DFT results

Q: What does PBE+D3 give for Hg5S3SeTe (R3m, #160)?
A: The volume is 28.3 Å³/atom.

Task: estimate the PW91 result for LuAuGe (P63mc).
Answer: volume 20.5 Å³/atom
Experimentally, it has a volume of 19.68 Å³/atom (diffraction).

Q: What does PET-OMAD-S (machine-learned potential) give for GaInAsSb (C2/m)?
A: The volume is 22.5 Å³/atom.

Task: estimate the PET-MAD-S 1.6+D3(BJ) (machine-learned potential) result for rock-salt BaTe (Fm-3m).
Answer: volume 42.9 Å³/atom
Experimentally, it has a volume of 42.62 Å³/atom (diffraction).

Q: What does PET-OMAD-S (machine-learned potential) give for the Au-Ag compound Au4Ag (C2/m, #12) (+0.5% axial strain in the [010] direction)?
A: The volume is 16.9 Å³/atom.

Q: What does rev-vdW-DF2 give for HfPtSe4 (hafnium platinum selenide) (P2/m, #10) (biaxial ε_∥ = +1.5%, (100) plane)?
A: The volume is 24.0 Å³/atom.

Q: What does PBE+D3(BJ) give for TiSn2S6 (titanium tin sulfide) (P-3m1, #164) (biaxial ε_∥ = +2.4%, (0001) plane)?
A: The volume is 21.8 Å³/atom.

Task: estimate the rev-vdW-DF2 result for CrNbS4 (chromium niobium sulfide) (P-6m2, #187) (biaxial ε_∥ = +0.5%, (0001) plane) (remark: doubtful).
Answer: volume 18.0 Å³/atom

Task: estimate the PBEsol result for HFeS2 (Cmcm, #63) (at a pressure of 6 GPa) (remark: doubtful).
Answer: volume 12.7 Å³/atom

Q: What does GFN1-xTB (tight binding) give for ZrTi3N4 (zirconium titanium nitride) (R-3m, #166) (biaxial ε_∥ = +1.6%, (0001) plane)?
A: The volume is 9.6 Å³/atom.

Task: estimate the PBE+D3(BJ) result for K3LiGe4 (potassium lithium germanide) (Pnma, #62).
Answer: volume 28.4 Å³/atom

Task: estimate the PBEsol result for SnGeN2 (Ima2) (-0.75% biaxial strain in the (001) plane).
Answer: volume 13.6 Å³/atom

Task: estimate the PBE result for LaLuO3 (P3m1) (at 8 GPa).
Answer: volume 13.9 Å³/atom

Task: estimate the PET-OMAD-S (machine-learned potential) result for Al2NP (P3m1, #156) (+2.4% axial strain in the [1-100] direction).
Answer: volume 15.1 Å³/atom

Task: estimate the CHGNet 0.3.0 (machine-learned potential) result for GeSi5C6 (P3m1) (+1.5% uniaxial strain along [11-20]).
Answer: volume 10.8 Å³/atom

Q: What does EAM (force field) give for the Ta-W compound TaW2 (Fmmm, #69) (+1% axial strain in the [100] direction)?
A: The volume is 16.5 Å³/atom.